DFT results

When a neutral B interstitial in Ta2CN [P-6m2] (32-atom cell) is calculated with optB88-vdW, the electronic density of states near the Fermi level (within about 0.4 eV) is 0.389 states/eV per atom.
As measured, CdAg2SiS4 (Pmn21) has a band gap of 2.56 eV (powder, diffuse reflectance). We ran HSE06 on orthorhombic CdAg2SiS4 [Pmn21] and found that its computed largest spacing between adjacent energy levels near the Fermi level is 2.206 eV and its computed energy separation between the highest filled and lowest empty states is 2.206 eV.